{"formula": "Ca₂CdO₃", "sg": "P-3m1", "xc": "DFT-LDA", "lowest optical phonon at the zone centre (negative if imaginary) [cm⁻¹]": 114.3, "mean electronic relative permittivity": 4.390, "long-wavelength refractive index (mean over directions)": 2.095, "birefringence (extraordinary less ordinary index)": -0.036}
{"formula": "S₂Se₂SnTi", "sg": "P-3m1", "xc": "r2SCAN+D3(BJ)", "lowest optical phonon at the zone centre (negative if imaginary) [cm⁻¹]": 24.51}
{"formula": "Hf₂S₃Se₃Ti", "sg": "R3", "xc": "rVV10", "lowest optical phonon at the zone centre (negative if imaginary) [cm⁻¹]": 54.10}
{"formula": "C15b Cu₄MgSn", "case": "+2% biaxial strain in the (001) plane, other dimensions held", "xc": "r2SCAN meta-GGA", "lowest optical phonon at the zone centre (negative if imaginary) [cm⁻¹]": 73.74}
{"formula": "K₂Mg₂PSb", "sg": "P4mm", "xc": "GGA-PBEsol", "lowest optical phonon at the zone centre (negative if imaginary) [cm⁻¹]": 85.00}
{"formula": "BaGa₃Mg", "sg": "I-4m2", "xc": "HISS", "lowest optical phonon at the zone centre (negative if imaginary) [cm⁻¹]": 85.46}
{"formula": "Hg₄S₂SnTe₃", "sg": "Cm", "xc": "r2SCAN meta-GGA", "lowest optical phonon at the zone centre (negative if imaginary) [cm⁻¹]": -84.32}
{"formula": "BrGaI₂", "sg": "P-1", "case": "at 4 GPa", "xc": "r2SCAN+D3(BJ)", "lowest optical phonon at the zone centre (negative if imaginary) [cm⁻¹]": 39.46}
{"formula": "Y2N", "sg": "R-3m", "case": "on the lattice of In2N", "xc": "GGA-PBEsol", "lowest optical phonon at the zone centre (negative if imaginary) [cm⁻¹]": 42.90}
{"formula": "AlInP₂", "sg": "P-4m2", "case": "at 2 GPa", "xc": "SevenNet-0 (machine-learned potential)", "lowest optical phonon at the zone centre (negative if imaginary) [cm⁻¹]": 56.99}
{"formula": "AgGaHg₂S₂Se₂", "sg": "Cm", "xc": "GGA-PBEsol", "lowest optical phonon at the zone centre (negative if imaginary) [cm⁻¹]": 20.67}
{"formula": "Ta4AlW5", "sg": "P4/mmm", "case": "+1% biaxial strain in the (001) plane", "xc": "GGA-PBEsol", "lowest optical phonon at the zone centre (negative if imaginary) [cm⁻¹]": 47.77}
{"formula": "Mg2Zn2SnWO8", "sg": "C2/m", "xc": "SevenNet-l3i5 (machine-learned potential)", "lowest optical phonon at the zone centre (negative if imaginary) [cm⁻¹]": 98.84}
{"formula": "Al₃CoRu₂Ti₃", "sg": "P-62m", "xc": "MACE-MPA-0 (machine-learned potential)", "lowest optical phonon at the zone centre (negative if imaginary) [cm⁻¹]": 93.45}
{"formula": "SnCuGe", "sg": "F-43m", "xc": "GGA-PBEsol", "lowest optical phonon at the zone centre (negative if imaginary) [cm⁻¹]": 119.8}
{"formula": "GeSiTa₂Zr₂", "sg": "P4mm", "xc": "HSE06 hybrid DFT", "lowest optical phonon at the zone centre (negative if imaginary) [cm⁻¹]": 28.27}
{"formula": "Cd₂Hg₂STe₃", "sg": "P3m1", "xc": "r2SCAN meta-GGA", "lowest optical phonon at the zone centre (negative if imaginary) [cm⁻¹]": 14.73}
{"formula": "O₅SSc₂Sr₃", "sg": "P4/mmm", "case": "+1.5% biaxial strain in the (001) plane", "xc": "GGA-PBEsol", "lowest optical phonon at the zone centre (negative if imaginary) [cm⁻¹]": -43.17, "mean electronic relative permittivity": 4.665, "long-wavelength refractive index (mean over directions)": 2.160, "birefringence (extraordinary less ordinary index)": -0.013}
{"formula": "AsMgTl", "sg": "P4/nmm", "xc": "PET-OMAD-S (machine-learned potential)", "lowest optical phonon at the zone centre (negative if imaginary) [cm⁻¹]": 43.30}
{"formula": "Co₄Fe₃Ga", "sg": "P4/mmm", "xc": "SevenNet-0 (machine-learned potential)", "lowest optical phonon at the zone centre (negative if imaginary) [cm⁻¹]": -50.24}
{"formula": "AlAsLaP", "sg": "P-4m2", "xc": "PET-OMAD-S (machine-learned potential)", "lowest optical phonon at the zone centre (negative if imaginary) [cm⁻¹]": -59.56}
{"formula": "MgSe₃Te₂Zn₄", "sg": "R3m", "case": "+1% biaxial strain in the (0001) plane", "xc": "HSE06 hybrid DFT", "lowest optical phonon at the zone centre (negative if imaginary) [cm⁻¹]": 29.41}
{"formula": "Al₂CaMg₂", "sg": "I4/mmm", "xc": "HSE06 hybrid DFT", "lowest optical phonon at the zone centre (negative if imaginary) [cm⁻¹]": 132.3}
{"formula": "As₂MgO₆", "sg": "P-31m", "xc": "DFT-LDA", "lowest optical phonon at the zone centre (negative if imaginary) [cm⁻¹]": 192.0}
{"formula": "B2 RuSi", "case": "-3.6% uniaxial strain along [111], other dimensions held", "xc": "r2SCAN meta-GGA", "lowest optical phonon at the zone centre (negative if imaginary) [cm⁻¹]": 238.5}
{"formula": "P₂SnZn", "sg": "P-4m2", "case": "+0.8% biaxial strain in the (001) plane", "xc": "GGA-PBEsol", "lowest optical phonon at the zone centre (negative if imaginary) [cm⁻¹]": 79.99, "mean lattice thermal conductivity at 300 K [W/(m K)]": 45.85, "lattice thermal conductivity across the c axis at 300 K [W/(m K)]": 47.70, "lattice thermal conductivity along the c axis at 300 K [W/(m K)]": 42.13, "mean lattice thermal conductivity at 300 K with a single isotope of each element [W/(m K)]": 54.58, "expt.": "unstrained P2SnZn (I-42d): thermal conductivity 4.2 W/(m K) (polycrystal, 300 K, flash thermal diffusivity)"}
{"formula": "GaAl3N4", "sg": "P3m1", "case": "+2.4% uniaxial strain along [0001]", "xc": "GGA-PBEsol", "lowest optical phonon at the zone centre (negative if imaginary) [cm⁻¹]": 127.8, "mean lattice thermal conductivity at 300 K [W/(m K)]": 135.8, "lattice thermal conductivity across the c axis at 300 K [W/(m K)]": 166.7, "lattice thermal conductivity along the c axis at 300 K [W/(m K)]": 74.21, "mean lattice thermal conductivity at 300 K with a single isotope of each element [W/(m K)]": 140.5}
{"formula": "InSe₃Sn", "sg": "P-31m", "xc": "DFT-LDA", "lowest optical phonon at the zone centre (negative if imaginary) [cm⁻¹]": 40.49}
{"formula": "Ag₃Au₂", "sg": "Immm", "xc": "EAM (force field)", "lowest optical phonon at the zone centre (negative if imaginary) [cm⁻¹]": 47.63}
{"formula": "CsRbS₄Y₂", "sg": "P-6m2", "xc": "HSE06 hybrid DFT", "lowest optical phonon at the zone centre (negative if imaginary) [cm⁻¹]": 44.28}
{"formula": "InNi₂Pt₃", "sg": "P4/mmm", "xc": "PET-OMat-S (machine-learned potential)", "lowest optical phonon at the zone centre (negative if imaginary) [cm⁻¹]": 62.02}
{"formula": "RuGa2", "sg": "Fddd", "case": "at 1.5 GPa", "xc": "HSE06 hybrid DFT", "lowest optical phonon at the zone centre (negative if imaginary) [cm⁻¹]": 78.69}